Simulation summary

1. rock-salt EuTe: optB86b-vdW lattice constant a 6.455 Å [experiment: a = 6.603 Å (NaCl type)]
2. 2D layered perovskite Cs3Sb2I9: r2SCAN lattice constant a 8.541 Å, lattice constant c 10.513 Å [experiment: a = 8.407, c = 10.399 Å (layered polymorph, 300 K, powder XRD)]
3. tetragonal RbH2PO4 (I-42d): RPBE lattice constant a 7.889 Å, lattice constant c 7.583 Å [experiment: a = 7.58, c = 7.28 Å (H2_2 (KH2PO4 type))]
4. chalcopyrite AgInTe2: r²SCAN+rVV10 lattice constant a 6.481 Å, lattice constant c 12.740 Å [experiment: a = 6.42, c = 12.59 Å (chalcopyrite, 298 K)]
5. orthorhombic Rb4Ge(P2Se6)2 (Pca21): optB88-vdW lattice constant a 14.214 Å, lattice constant b 7.271 Å, lattice constant c 24.440 Å [experiment: a = 14.188, b = 7.357, c = 24.291 Å (293 K, diffraction, on the paper's own axes)]
6. orthorhombic Ba4B11O20F (Cmc21): optB86b-vdW lattice constant a 18.878 Å, lattice constant b 10.679 Å, lattice constant c 8.621 Å [experiment: a = 18.811, b = 10.715, c = 8.603 Å (296 K, diffraction, on the paper's own axes)]
7. cubic Cr3Si (Pm-3n): revTPSS lattice constant a 4.473 Å [experiment: a = 4.555 Å (A15)]
8. orthorhombic Ba3Dy2P4S16 (Pbcn): PBE+D3 lattice constant a 18.951 Å, lattice constant b 10.191 Å, lattice constant c 12.525 Å [experiment: a = 19.112, b = 10.265, c = 12.602 Å (293 K, diffraction, on the paper's own axes)]
9. C14 Laves phase TaFe2: r²SCAN+rVV10 lattice constant a 4.846 Å, lattice constant c 7.880 Å [experiment: a = 4.816, c = 7.868 Å (C14)]
10. orthorhombic KGaSnSe4 (I222): r2SCAN lattice constant a 6.465 Å, lattice constant b 8.318 Å, lattice constant c 8.302 Å
11. chalcopyrite CuGaSe2 (I-42d): PBEsol lattice constant a 5.574 Å, lattice constant c 11.081 Å [experiment: a = 5.61, c = 11 Å (chalcopyrite, 298 K)]
12. trigonal Ba3Bi2TeO9 (P-3c1): PBEsol lattice constant a 6.188 Å, lattice constant c 14.700 Å [experiment: a = 6.183, c = 14.864 Å (diffraction)]